{"formula": "Cu3SbSe4", "sg": "I-42m", "xc": "r²SCAN+D4", "enthalpy of formation [eV per atom]": -0.22, "experiment": "formation enthalpy -0.2314 eV/atom (298 K, EMF)"}
{"formula": "RbBO2", "sg": "R-3c", "xc": "DFT-PBEsol", "a [Å]": 13.110, "unit cell dimension c [Å]": 7.739, "experiment": "a = 13.21, c = 7.78 Å"}
{"formula": "C14 Al2Zr", "sg": "P63/mmc", "xc": "HSEsol", "a [Å]": 5.251, "unit cell dimension c [Å]": 8.674, "experiment": "a = 5.282, c = 8.748 Å (Zn2Mg type)"}
{"formula": "cubic Lu2O3", "xc": "DFT-r2SCAN", "a [Å]": 10.358, "experiment": "a = 10.391 Å"}
{"formula": "GaP", "xc": "optB86b-vdW", "theoretical bandgap energy [eV]": 1.58, "experiment": "band gap 2.24 eV (300 K)"}
{"formula": "SrB4O7", "sg": "Pmn21", "xc": "r²SCANh", "theoretical direct gap Eg^dir [eV]": 9.38}
{"formula": "zinc-blende ZnS", "sg": "F-43m", "xc": "BLYP", "cell volume per atom [Å³ per atom]": 21.3, "experiment": "volume 19.84 Å³/atom (diffraction)"}
{"formula": "atokite (SnPd3)", "xc": "DFT-HSE06", "enthalpy of formation [eV per atom]": -0.65}
{"formula": "InBa3S4Cl", "sg": "I4/mcm", "xc": "r²SCAN+D4", "cell volume per atom [Å³ per atom]": 28.1, "experiment": "volume 27.93 Å³/atom (296 K, diffraction)"}
{"formula": "MgCu2-type Ni2Sc", "xc": "B3LYP", "cell volume per atom [Å³ per atom]": 13.8, "experiment": "volume 13.84 Å³/atom (diffraction)"}
{"formula": "cubic perovskite MnKF3", "sg": "Pm-3m", "xc": "revPBE", "G (polycrystalline average) [GPa]": 24.1, "aggregate Young's modulus [GPa]": 62.6, "Poisson coefficient ν in the isotropic approximation": 0.298, "stiffness matrix element C11 [GPa]": 85.7, "stiffness matrix element C12 [GPa]": 34.7, "stiffness matrix element C13 [GPa]": 34.7, "experiment": "shear modulus 32.5 GPa (VRH average of elastic constants of Aleksandrov et al.), Poisson's ratio 0.294 (perovskite, single crystal, 298 K, Hill average of single-crystal constants, ultrasonic pulse), C11 114.6 GPa (cubic, single crystal, Brillouin scattering), C12 40.5 GPa (cubic, single crystal, Brillouin scattering)"}
{"formula": "TiCl4", "sg": "P21/c", "xc": "rev-vdW-DF2", "cell volume per atom [Å³ per atom]": 29.4, "experiment": "volume 29.62 Å³/atom (150 K, diffraction)"}
{"formula": "ZnEu2BaO5", "sg": "Pnma", "xc": "PBE0", "a [Å]": 12.504, "b [Å]": 5.770, "unit cell dimension c [Å]": 7.192, "experiment": "a = 7.179, b = 12.536, c = 5.791 Å (orthorhombic green phase (BaY2CuO5 type), (Pbnm setting, x-ray powder Rietveld refinement, on the paper's own axes)"}
{"formula": "CuBa2TeO6", "sg": "C2/m", "xc": "DFT-HSE06", "theoretical direct gap Eg^dir [eV]": 3.61}
{"formula": "akimotoite (MgSiO3)", "sg": "R-3", "xc": "HSE06+D3", "theoretical bandgap energy [eV]": 8.51, "experiment": "MgSiO3 (enstatite, Pbca): band gap 8.8 eV (300 K, normal-incidence specular reflectance)"}
{"formula": "rhombohedral perovskite CsGeBr3", "case": "at the r2SCAN+rVV10 geometry", "xc": "HLE17", "theoretical bandgap energy [eV]": 1.81}
{"formula": "cubic BaF2", "sg": "Fm-3m", "xc": "r²SCAN+rVV10", "cell volume per atom [Å³ per atom]": 19.5, "experiment": "volume 19.86 Å³/atom (diffraction)"}
{"formula": "Fe2MgO4", "sg": "Imma", "xc": "DFT-r2SCAN", "theoretical bandgap energy [eV]": 0.76}
{"formula": "RbFeMo2O8", "sg": "P-3m1", "xc": "revPBE", "enthalpy of formation [eV per atom]": -1.83}
{"formula": "BaB6", "sg": "Pm-3m", "xc": "optB88-vdW", "a [Å]": 4.265, "experiment": "a = 4.27 Å (cP7)"}
{"formula": "C15 Mo2Zr", "xc": "BEEF-vdW", "G (polycrystalline average) [GPa]": 58.5, "aggregate Young's modulus [GPa]": 159, "Poisson coefficient ν in the isotropic approximation": 0.359, "stiffness matrix element C11 [GPa]": 255, "stiffness matrix element C12 [GPa]": 154, "stiffness matrix element C13 [GPa]": 154, "experiment": "shear modulus 66.1 GPa (longitudinal and transverse sound velocities)"}
{"formula": "Bi7O5F11", "sg": "C2", "case": "using the r²SCAN-relaxed structure", "xc": "G0W0@HSE06", "theoretical direct gap Eg^dir [eV]": 6.45, "experiment": "band gap 4.05 eV (UV-vis diffuse reflectance)"}
{"formula": "CsNbB2O6", "sg": "Pmn21", "xc": "revTPSS", "cell volume per atom [Å³ per atom]": 15.1, "experiment": "volume 14.58 Å³/atom (diffraction)"}
{"formula": "AlN", "sg": "F-43m", "xc": "PBE0", "cell volume per atom [Å³ per atom]": 10.4, "experiment": "AlN (P63mc): volume 10.43 Å³/atom (diffraction)"}
{"formula": "C15 YFe2", "sg": "Fd-3m", "xc": "DFT-PBE", "cell volume per atom [Å³ per atom]": 16.0}
{"formula": "NbAu2", "sg": "P6/mmm", "xc": "DFT-HSE06", "cell volume per atom [Å³ per atom]": 17.1, "experiment": "volume 16.89 Å³/atom (diffraction)"}
{"formula": "Nowotny–Juza ZnLiP", "xc": "r²SCAN+rVV10", "a [Å]": 5.687, "experiment": "a = 5.756 Å (powder)"}
{"formula": "ScNdO3", "sg": "Pnma", "case": "using the r²SCAN-relaxed structure", "xc": "r²SCAN with independent particles and HSE06's gap, at long wavelengths", "refractive index (RI)": 2.03, "birefringence": 0.0471, "experiment": "ScNdO3 (Pnma): refractive index 2.15 (film, ellipsometry at 400 nm)"}
{"formula": "CrS", "sg": "C2/c", "xc": "LAK", "μ_spin(Cr) [μ_B]": 3.40, "experiment": "ordered moment 3.4 μB (for Cr, 77 K)"}
{"formula": "Heusler GaVMn2", "xc": "BEEF-vdW", "μ_spin(Mn) [μ_B]": 1.50, "μ_spin(V) [μ_B]": 0.91, "experiment": "ordered moment -1.28 μB (for Mn, 295 K, neutron diffraction at room temperature), ordered moment 0.71 μB (for V, 295 K, neutron diffraction at room temperature)"}
{"formula": "Sn3NaK3Se8", "sg": "P4/nbm", "xc": "DFT-HSE06", "cell volume per atom [Å³ per atom]": 31.8}
{"formula": "delta-Ni3Nb", "xc": "PBE0", "enthalpy of formation [eV per atom]": -0.23, "experiment": "formation enthalpy -130 kJ/mol (give or take 0.049, by calorimetry)"}